DFT results

[PBE] rock salt HfC, (001) biaxial strain, ε = -1.6%: volume = 12.2 Å^3/atom
[PBE] rhombohedral CrFeCo4Ge2 (R-3m, no. 166) (remark: doubtful: it includes the strain energy of another functional's geometry): enthalpy of formation = -0.10 eV/atom
[EAM (force field)] rhombohedral TaCu (R-3m, no. 166) (remark: without LO-TO splitting): ω_max(Γ) = 237 1/cm
[PBE] Pt3NiGe2Si2 (Pm): enthalpy of formation = -0.53 eV/atom
[PBEsol] NiSe, sheet: work function Φ = 4.92 eV
[PBE+SOC] rhombohedral ordered NaTa0.5Nb0.5O3 (R-3, no. 148), -3% strain applied along the [0001] axis: calculated minimum direct band gap = 2.212 eV
[PBE] Y3CoSi3 (C2/m): net spin moment = 0.00 Bohr magnetons per atom
[PET-OMat-S (machine-learned potential)] In4Ga2P3As3 (Cm), +3.6% shear strain between [001] and [010]: strain energy = 2.241 meV atom⁻¹, shear stress τ = 0.757 GPa
[PBE] cubic Cu5Zn8 (I-43m, no. 217), (001) biaxial strain, ε = -1% (remark: doubtful): density of electronic states g(E) within roughly 0.4 eV on either side of the Fermi level = 0.203 states/eV per atom
[PBE+U] hexagonal Ba2Sr2V2O9 (P63/m, no. 176): enthalpy of formation = -2.94 eV/atom
[PBE] BiAs3Se2Te4, freestanding sheet: calculated minimum direct band gap = 0.944 eV
[PET-OMAD-S (machine-learned potential)] TiN, +1% strain applied along the [110] axis: lowest optical-branch frequency at the BZ center (negative for an imaginary mode) = 526.6 1/cm
[PBE] tetragonal Cd2ZnTe3 (I-4m2, no. 119): lattice constant a = 4.565 Å, c = 19.52 Å, calculated density = 5.493 g/cm^3, mean distance to the closest neighbouring atom = 2.780 Å
[PBE] double perovskite Ba2FeMoO6 (Fm-3m), at 1.5 GPa: volume = 13.3 Å^3/atom [experiment: Ba2FeMoO6 (Fm-3m) at ambient pressure: volume = 13.13 Å³/atom (diffraction)]
[LDA] HfZr2CN2 (C2), C2 order with 50% unlike pairs: density of electronic states g(E) within roughly 0.4 eV on either side of the Fermi level = 0.270 states/eV per atom
[LDA] monoclinic ordered Zr0.25Ti0.75WSi2 (Pm, no. 6), -0.75% strain applied along the [100] axis: net spin moment = 0.00 Bohr magnetons per atom